{"formula": "L12 Pt3Fe", "sg": "Pm-3m, no. 221", "case": "(001)-plane biaxial strain: +1.6%", "experiment": "unstrained Pt3Fe (Pm-3m): volume 14.42 Å³/atom (diffraction)", "xc": "DFT-PBEsol", "remark": "not the ground state", "V/N [Å3/atom]": 14.5}
{"formula": "ZnGeN2", "sg": "R-3m, no. 166", "case": "(10-10)-plane biaxial strain: -1%", "xc": "DFT-r2SCAN", "energy relative to the unstrained structure [meV atom⁻¹]": 3.039, "mean in-plane stress (negative in compression) [GPa]": -5.067}
{"formula": "Al2S2Se", "sg": "Cc", "xc": "DFT-HSE06", "V/N [Å3/atom]": 23.4}
{"formula": "SnZnCa2", "sg": "P4/mmm, no. 123", "xc": "DFT (LDA)", "density of states within about 0.2 eV of the Fermi energy [states/eV per atom]": 0.347, "mean Fermi speed [10⁵ m/s]": 7.363}